Computed values

r2SCAN meta-GGA gives ordered chalcopyrite zinc tin phosphide a volume of 23 Å³/atom. HSE06@PBE predicts that ordered Sn0.75Ge0.25O (space group Cm) (under 2 GPa pressure) has a calculated band gap of 2.0 eV. r2SCAN meta-GGA predicts that In4GaAlAs6 (space group Cm) (at 2 GPa) has a lattice constant a of 18.23 Å, a lattice constant b of 4.170 Å, a lattice constant c of 8.339 Å, a density of 5.413 g/cm³, a mean distance to the nearest neighbour of 2.532 Å and a shortest distance from In to its first shell of neighbours of 2.597 Å. DFT-LDA predicts that AlInO3 (space group R3c) has a formation energy of -2.6 eV/atom. PET-MAD-S 1.6 (machine-learned potential) gives ordered Sn0.5Ge0.5O2 (space group Cmmm) (-1.5% [010] uniaxial strain) (remark: without LO-TO splitting) a highest zone-center phonon of 823 cm-1. DFT (PBEsol) gives simple cubic Bi (space group Pm-3m) a bulk modulus of 53 GPa. In the lab, Bi (R-3m) shows a bulk modulus of 32.6 GPa. DFT-LDA predicts that C2Co6GeZn (space group P4/mmm) has a volume of 10 Å³/atom. MACE-MPA-0+D3(BJ) (machine-learned potential) gives AlCl3 (space group C2/m) (+1.5% biaxial strain in the (001) plane, other dimensions held) an energy relative to the unstrained cell of 3.037 meV/atom and a mean in-plane stress, positive in tension of 1.387 GPa. rev-vdW-DF2 predicts that ordered HfS0.5Se0.5Te (space group P3m1) (remark: doubtful) has a density of states within about 0.2 eV of the Fermi level of 0.382 states/eV per atom. rev-vdW-DF2 predicts that CaO4Sn3 (space group Cm) has a volume of 17 Å³/atom. r²SCAN+rVV10 predicts that CrCuTe2 (space group P-4m2) (+2% [100] uniaxial strain) has a magnetic moment of 0.7 μB/atom. DFT (PBE) predicts that nickel has a volume of 11 Å³/atom. Measurements on it find a volume of 10.94 Å³/atom (diffraction). rev-vdW-DF2 gives WMoS2Te2 (space group P-6m2) (-0.8% biaxial strain in the (10-10) plane) a volume of 21 Å³/atom. DFT (PBE) gives Au3V3Zr2 (space group P63/mcm) a magnetic moment of 0.0 μB/atom. DFT (PBE) predicts that Mn3Ni3P2Sb (space group P-6) has a volume of 13 Å³/atom. DFT (PBE) predicts that an isolated sheet of Sb2Se2Te has a hole mass (harmonic mean over directions) of 0.747 m_e. PBE+U predicts that MnPdP2O7 (space group C2/c) has a volume of 14 Å³/atom. PBEsol+D3(BJ) gives CsLiN2Sn (space group P-4m2) (+1% biaxial strain in (001), no Poisson relaxation) an electron effective mass of 0.21 m_e. DFT (PBE) predicts that C2Ge2NbSi3 (space group Amm2) has a density of states within about 0.2 eV of the Fermi level of 0.326 states/eV per atom. DFT (PBEsol) gives wurtzite ZnS (space group P63mc) (+2.4% uniaxial strain along [11-20], other dimensions held) a mean distance to the nearest neighbour of 2.335 Å, a shortest distance from S to its first shell of neighbours of 2.335 Å and a longest distance from S to its first shell of neighbours of 2.343 Å. r2SCAN meta-GGA predicts that Be3CaO4 (space group P-62c) has a volume of 10 Å³/atom. DFT (PBE) gives ordered In0.5Al0.5P (space group P-4m2) a mean electronic relative permittivity of 9.296. DFT (PBEsol) predicts that CdH6Pt (space group R-3) (under 6 GPa pressure) has an electron effective mass of 0.42 m_e. PBE+D3(BJ) gives Cu2O4SnZn (space group P4mm) (under 3 GPa pressure) a volume of 13 Å³/atom.